Computed values

Formula	Symmetry	experiment	Functional	Volume [Å³ per atom]
Ru(TeO3)2	No. 14	-	DFT-r2SCAN	16
AgZn14Al	No. 38	-	DFT-r2SCAN	15
Pd6Au2In	C2/m	-	DFT-r2SCAN	16
Cs2MgCrBr6	C2/m	-	r²SCAN+U+rVV10	31
Sc3WB7	No. 63	-	DFT-r2SCAN	10
ZrNb2Si2	P4/mbm	-	DFT-r2SCAN	17
YMgZn2	P63/mmc	-	DFT-r2SCAN	20
ErSi	Cmcm	volume = 20.49 Å³/atom (diffraction)	DFT-r2SCAN	21
Cs2IrI2Cl4	No. 139	-	r²SCAN+rVV10	32
Sc2PdSi	No. 11	-	DFT-r2SCAN	19
C4H4CoN2O10V4	No. 11	-	r²SCAN+rVV10	11
Li2Au	Pnma	-	DFT-r2SCAN	15